DFT results

compound & space group & system & functional & remark & result & expt. \\
\hline
GaAlO$_{3}$ & R$\bar{3}$, #148 & (0001) surface, 8.9 Å film & PBE+D4 & - & calculated energy gap 3.48 eV & GaAlO3 (alloy, R-3c): band gap = 6.45 eV (film, XPS energy-loss onset) \\
Ni2CuSn & Ama2 & (100) surface, 8.5 Å film & DFT-PBE & doubtful: it includes the strain energy of another functional's geometry & specific surface energy 1.33 J/m2 & - \\
Ta2AsP & P-6m2 & neutral Ta vacancy, 36-atom cell, from the pure elements & r2SCAN+SOC & doubtful: it includes the strain energy of another functional's geometry & ΔE$_{f}$ 4.17 eV & - \\
ordered Ta$_{0.5}$Nb$_{0.5}$ & Cmmm, #65 & (010) surface, 9.3 Å film & DFT-PBE & - & calculated energy gap 0.00 eV & - \\
Ba$_{3}$HfTi$_{2}$O$_{9}$ & Cm, #8 & - & DFT-PBEsol & - & a-axis length 9.906 Å; unit cell dimension b 5.711 Å; c-axis lattice parameter 7.003 Å & - \\
ruthenium oxide & P4$_{2}$/mnm, #136 & (001) surface, 6.2 Å film & DFT-PBE & - & specific surface energy 1.64 J/m2 & - \\
W$_{2}$MoSi$_{6}$ & Fmmm, #69 & - & PET-OMat-S (machine-learned potential) & - & isotropic shear modulus μ (Hill approximation) 157.9 GPa; isotropic Young's modulus in the Voigt–Reuss–Hill (VRH) scheme 379.0 GPa & - \\
SnGeSi14 & P-4m2 & neutral Si vacancy (site 1 of 4), 64-atom cell & DFT-PBE & - & mean radial shift ⟨Δr⟩ of the defect's first neighbours (negative if inward) -0.355 Å; greatest distance moved by any host atom 1.235 Å & - \\